PtHgF₆ [R3̄] / HSE06 / volume 15.1 Å³/atom
RuHf$_{3}$Sr$_{4}$O$_{12}$ [P4/mmm] / r2SCAN / density 7.267 g/cm³ / mean distance to the nearest neighbour 2.186 Å / lattice constant a 4.073 Å / lattice constant c 16.24 Å / mean distance from the Sr site to its 12 nearest neighbours 2.877 Å
Cd$_{3}$FeY$_{10}$ [P6$_{3}$/mmc] / PBE / largest spin moment on one atom 0.000 μB
Sr₆LiMgIn₄ [C2/m], -0.5% [100] uniaxial strain / r2SCAN / lattice constant a 11.56 Å / lattice constant b 8.110 Å / lattice constant c 9.234 Å / density 4.107 g/cm³ / mean distance to the nearest neighbour 3.495 Å / shortest distance from In to its first shell of neighbours 3.458 Å
ordered Mg$_{0.125}$Zn$_{0.875}$O [Cm], biaxially strained by +1.6% in the (100) plane, cell otherwise fixed / PBEsol / theoretical band gap 0.91 eV
NiAu$_{2}$Cr [I$\bar{4}$m2], uniaxially strained by -1.2% along [110] / PBEsol+DMFT / theoretical band gap 0.00 eV
Mo$_{2}$S$_{2}$SeTe, two-dimensional crystal, under an in-plane biaxial strain of +0.8% / MGGAC (remark: doubtful) / ionization energy 6.17 eV
BiTh [R$\bar{3}$m], uniaxially strained by +2% along [0001] / HSEsol / theoretical band gap 0.00 eV
Cs2RbRhO6 [Fm-3m] / PBEsol / energy of formation -0.73 eV/atom
Heusler Ni$_{2}$MnSb [Fm$\bar{3}$m] / PET-OMat-S (machine-learned potential) / bulk modulus 130 GPa
Cd2AlIn3Se8 [R-3m] / LDA (remark: doubtful: it includes the strain energy of another functional's geometry) / energy of formation -0.58 eV/atom
AlNb$_{4}$C$_{2}$ [R$\bar{3}$m] / PBEsol / density of states within about 0.2 eV of the Fermi level 0.489 states/eV per atom / shear modulus (Hill average) 94.60 GPa / Young's modulus (Hill average) 244.8 GPa / elastic constant C11 365.4 GPa / elastic constant C12 119.2 GPa / elastic constant C13 121.7 GPa
Sr3Fe2SnO9 [P-3m1] / PBEsol / density of states within about 0.4 eV of the Fermi level 0.251 states/eV per atom / spin polarisation near the Fermi level -19.95 % / largest spin moment on one atom 2.881 μB
GaPt$_{2}$Sc$_{3}$ [Immm], under biaxial strain of -1% in the (010) plane / SCAN+rVV10 / theoretical band gap 0.00 eV
B19 PtV, uniaxially strained by +3.6% along [100] / MACE-MPA-0 (machine-learned potential) / volume 14.6 Å³/atom; vs lab value: unstrained PtV (P4/mmm): volume 14.08 Å³/atom (diffraction)
TiY$_{3}$O [Pm$\bar{3}$m] / LAK / volume 23.5 Å³/atom
ZnGeP$_{2}$ [Fdd2] / EV93 / median energy of the optical transitions 4.401 eV
Ti [Cccm] / r2SCAN / density 4.623 g/cm³ / mean distance to the nearest neighbour 2.782 Å / lattice constant a 2.895 Å / lattice constant b 4.985 Å / lattice constant c 14.29 Å / mean distance from the Ti site to its 10 nearest neighbours 2.846 Å; vs lab value: Ti (P63/mmc): density 4.5 g/cm³ (wire)
NiCoSi$_{2}$ [P2$_{1}$/m] / LDA / net moment 0.08 μB/atom
ordered Hf$_{0.5}$Zr$_{0.5}$Fe$_{2}$ [F$\bar{4}$3m] / PBEsol+SOC / net moment 1.07 μB/atom
InSbS$_{2}$ [C2/m] / r2SCAN / energy of formation -0.50 eV/atom
rhombohedral BN, +4.5% shear deformation between [1$\bar{1}$00] and [11$\bar{2}$0] / rVV10 / mean electron mass 0.50 m_e
RhIrBa$_{2}$As$_{2}$F$_{2}$ [P$\bar{4}$m2] / PET-MAD-S 1.6 (machine-learned potential) / energy of formation -2.12 eV/atom
VNb3Mo3Al [R3] / MACE-MPA-0 (machine-learned potential) / volume 16.5 Å³/atom